- Ca3Zr2O7 in Cmc2_1: r²SCAN shear modulus G 74 GPa, Young's modulus E 189 GPa
- AgSeCN in R3m: r²SCAN shear modulus G 5 GPa, Young's modulus E 14 GPa
- ScCoB4 in Pbam: r²SCAN shear modulus G 186 GPa, Young's modulus E 441 GPa
- MgHg2Cd2Te5 in I-4m2: r²SCAN+rVV10 shear modulus G 13 GPa, Young's modulus E 36 GPa
- auricupride (Cu3Au): r²SCAN shear modulus G 53 GPa, Young's modulus E 142 GPa; vs experiment: Cu3Au (fcc, Fm-3m): Young's modulus 114.74 GPa (polycrystal)
- Pd2CdAl in Fm-3m: r²SCAN shear modulus G 28 GPa, Young's modulus E 79 GPa
- rock-salt tantalum monocarbide: r²SCAN shear modulus G 232 GPa, Young's modulus E 567 GPa; vs experiment: shear modulus 216 GPa (room-temperature experiment of Brown et al. 1966), Young's modulus 560 GPa
- NaNbO3 (sodium niobium oxide) in R3c: r²SCAN shear modulus G 53 GPa, Young's modulus E 138 GPa
- orthorhombic YVO3: r²SCAN+U shear modulus G 94 GPa, Young's modulus E 243 GPa
- Ag2CdGeTe3Se in P1: r²SCAN+rVV10 shear modulus G 13 GPa, Young's modulus E 36 GPa
- PdPS (palladium phosphide sulfide) in Pbcn: r²SCAN+rVV10 shear modulus G 33 GPa, Young's modulus E 85 GPa
- CuSe3Br in Pmna: r²SCAN+rVV10 shear modulus G 14 GPa, Young's modulus E 35 GPa